{"formula": "1T-MoTe₂", "xc": "rev-vdW-DF2", "mean atomic volume [Å^3/atom]": 25.4, "experiment": "MoTe2 (P63/mmc): volume = 24.96 Å³/atom (diffraction)"}
{"formula": "Nb1 P2 Ta1", "sg": "P6̄m2, #187", "case": "at 16 GPa", "xc": "PET-OMAD-S (machine-learned potential)", "remark": "without LO-TO splitting", "maximum zone-center phonon frequency (no LO-TO splitting) [cm^-1]": 448}